Simulation summary

crystal, symmetry, system, functional, remark, result, measured
LiGaC, F-43m, -, PET-OMAD-S (machine-learned potential), -, volume per atom 10.0 Å³ per atom, -
β-Sn, "I4_1/amd, tetragonal", -2.4% axial strain in the [110] direction, GFN1-xTB (tight binding), without LO-TO splitting, ω_max(Γ) 212 cm^-1, "Sn (β-Sn, I41/amd): highest zone-centre phonon = 126.6 cm⁻¹ (Γ5 mode, zero-pressure value of fit to pressure data, Raman spectroscopy)"
face-centered cubic Ti, -, -, PET-OMat-S (machine-learned potential), -, polycrystalline shear modulus in the Voigt-Reuss-Hill approximation 34.36 GPa; modulus of elasticity (Hill average) 90.96 GPa; C11 116.5 GPa; C12 70.60 GPa; C44 45.04 GPa; Voigt-Reuss-Hill Poisson ratio ν_VRH 0.324, "Ti (P63/mmc): shear modulus = 45 GPa (polycrystal, 298 K, commercial purity, grade 1, typical, torsion); Ti (hcp, P63/mmc): Young's modulus = 110 GPa, Poisson's ratio = 0.33"
In4PAs2Sb, "P3m1, trigonal", "ordering with P3m1 symmetry, 10% of pairs unlike", r2SCAN meta-GGA, -, relative energy vs. the P3m1 ordering with 20% heteroatomic pairs 0.046 meV/atom, -
MoReS4, -, "freestanding sheet, under an in-plane biaxial strain of +6%", WC, -, density of electronic states g(E) within roughly 0.2 eV on either side of the Fermi level 0.615 states/eV per atom, -
CaIn2C2, P2/m, -, DFT (PBE), -, volume per atom 18.5 Å³ per atom, -
kesterite MgCu2SnS4, -, -0.75% axial strain in the [001] direction, DFT (PBEsol), -, length of lattice vector a 5.447 Å; c 10.94 Å; crystallographic density Dx 4.078 g/cm^3; average nearest-neighbor distance 2.323 Å; shortest Sn nearest-neighbour distance 2.441 Å; longest Sn bond length in the first coordination shell 2.441 Å, -
LiAlH4, I41/a, +1% uniaxial strain along [001], DFT (PBEsol), -, strain energy Es 0.071 meV/atom; σ_uniaxial (tensile > 0) 0.541 GPa, -
InSc2BN4, "P3m1, trigonal", -, DFT (PBE), -, volume per atom 13.1 Å³ per atom, -
RbF, Fm-3m, on the lattice of CsF, MACE-MPA-0+D3(BJ) (machine-learned potential), -, polycrystalline shear modulus in the Voigt-Reuss-Hill approximation 8.24 GPa; modulus of elasticity (Hill average) 19.07 GPa; C11 17.14 GPa; C12 5.31 GPa; C44 10.30 GPa; Voigt-Reuss-Hill Poisson ratio ν_VRH 0.157, "unstrained RbF (NaCl structure, Fm-3m): Young's modulus = 33.35 GPa (polycrystal, 298 K, Voigt-Reuss-Hill average of single-crystal constants, from single-crystal elastic constants); unstrained RbF (rock salt, Fm-3m): shear modulus = 12.74 GPa (single crystal, 300 K, Hill average from single-crystal constants, ultrasonic pulse), Poisson's ratio = 0.299 (295 K, Hill average of single-crystal constants, ultrasonic pulse)"
lonsdaleite (C), -, ε_biax = -2% in the (0001) plane, rSCAN, -, volume per atom 5.4 Å³ per atom, unstrained C (P63/mmc): volume = 5.66 Å³/atom (diffraction)
cristobalite-like GeSe2, "I-42d, tetragonal", -1.6% axial strain in the [100] direction, r2SCAN meta-GGA, doubtful: it includes the strain energy of another functional's geometry, strain energy Es 2.181 meV/atom, -